DFT results

crystal & space group & case & theory & remark & result & lab value \\
\hline
Co$_{3}$Ag$_{2}$Cu & No. 156 & under biaxial strain of +0.8% in the (0001) plane & DFT (PBE) & - & magnetic moment per atom 0.81 Bohr magnetons per atom & - \\
YLu2F9 & P-3m1 & +1% uniaxial strain along [11-20] & DFT (PBEsol) & doubtful & cell length a 3.875 Å; c-axis length 12.85 Å; mean nearest-neighbour (NN) spacing 2.206 Å; shortest Lu–neighbor distance in the first coordination shell 2.132 Å; maximum first-shell Lu–neighbour separation r$_{max}$ 2.297 Å & - \\
potassium nickel trifluoride & No. 123 & - & HSE06 hybrid DFT & - & calculated electronic band gap 5.26 eV & KNiF3 (cubic perovskite, Pm-3m): band gap 6.2 eV (approximate value) \\
SZO & No. 221 & pressurized to 12 GPa & SevenNet-l3i5 (machine-learned potential) & - & volume per atom 13.8 Å3/atom & SrZrO3 (Pnma) at ambient pressure: volume 13.79 Å³/atom (diffraction) \\
As$_{4}$Se$_{4}$BrClI$_{2}$ & - & nanosheet, +0.75% uniaxial strain along the shortest lattice vector & DFT (PBE) & doubtful: the k-points may have missed a band edge, or a crossing of bands & CBM depth below vacuum 4.07 eV & - \\
TbAu2In & Fm-3m & - & DFT (PBE) & - & magnetic moment per atom 1.47 Bohr magnetons per atom & - \\
SrSc$_{2}$HfO$_{6}$ & No. 123 & - & DFT (PBE) & - & harmonic average of the effective mass of holes over crystal directions 1.032 m_e & - \\
La2YScO6 & P3m1 & - & DFT (PBEsol) & without LO-TO splitting & highest-frequency Γ mode without LO–TO splitting 593 cm-1 & - \\
ordered AlP$_{0.25}$Sb$_{0.75}$ & No. 25 & under biaxial strain of +2% in the (001) plane & GW (G0W0 from PBE) & - & calculated smallest direct gap 1.140 eV & - \\
SbInSe2Te & R3m & - & PBE+D3(BJ) & without LO-TO splitting & highest-frequency Γ mode without LO–TO splitting 186 cm-1 & - \\
ordered MgCl$_{1.5}$Br$_{0.5}$ & No. 156 & - & DFT-LDA & - & formation energy per atom -2.14 eV/atom & - \\
VSn2S2Se4 & Cm & +1.5% biaxial strain in the (001) plane & PBE+D3(BJ) & - & volume per atom 22.7 Å3/atom & - \\
InAg7O4 & C2/m & - & DFT (PBE) & - & formation energy per atom -0.18 eV/atom & - \\
TiIr$_{2}$NiSi$_{4}$ & No. 6 & - & revTPSS & - & density of states within about 0.2 eV of the Fermi energy 0.551 states/eV per atom & - \\
MgZrRuIn & No. 99 & ε_[110] = +3%, uniaxial & DFT (PBEsol) & - & cell length a 3.321 Å; c-axis length 6.854 Å; density ρ 7.284 g cm⁻³; mean nearest-neighbour (NN) spacing 2.786 Å; shortest Ru–neighbor distance in the first coordination shell 2.691 Å; maximum first-shell Ru–neighbour separation r$_{max}$ 2.852 Å & - \\
B2 RuTi & - & - & DFT-LDA & - & elastic stiffness coefficient c$_{44}$ 94.69 GPa; VRH Poisson's ratio 0.294; longitudinal wave velocity of the polycrystalline aggregate 6.745 km s⁻¹; transverse wave speed c$_{T}$ in a polycrystalline solid 3.645 km s⁻¹; θ$_{D}$ from elastic constants 504.8 K & - \\
ordered W$_{0.5}$Mo$_{0.5}$Se$_{2}$ & - & nanosheet, under an in-plane biaxial strain of -1% & SCAN & doubtful & conduction-band effective mass 0.49 m_e & - \\
Ba$_{4}$VRe$_{2}$O$_{12}$ & No. 166 & - & r2SCAN meta-GGA & - & magnetic moment per atom 0.16 Bohr magnetons per atom & - \\
PtS & P42/mmc & +5.4% shear strain between [110] and [001] & DFT (PBEsol) & without LO-TO splitting & highest-frequency Γ mode without LO–TO splitting 473 cm-1 & - \\
VSe & P63/mmc & - & DFT (PBEsol) & not the ground state & calculated electronic band gap 0.00 eV & - \\
Fe6Co5Ni & Cmmm & +1% biaxial strain in the (001) plane & DFT-LDA & - & magnetic moment per atom 2.11 Bohr magnetons per atom & - \\
PbSi$_{5}$N$_{8}$ & No. 6 & - & DFT (PBE) & - & calculated smallest direct gap 1.914 eV & - \\
MoSSe & No. 164 & - & PW91 & doubtful: it includes the strain energy of another functional's geometry & ΔE relative to the P3m1 configuration -1.028 meV per atom & - \\
CuZn$_{2}$AlSe$_{4}$ & No. 121 & - & PET-OMat-S (machine-learned potential) & - & Hill shear modulus 28.67 GPa; modulus of elasticity (Hill average) 74.16 GPa; elastic stiffness coefficient c$_{11}$ 83.78 GPa; elastic stiffness coefficient c$_{12}$ 47.33 GPa; elastic stiffness coefficient c$_{13}$ 47.85 GPa; elastic stiffness coefficient c$_{33}$ 83.84 GPa & - \\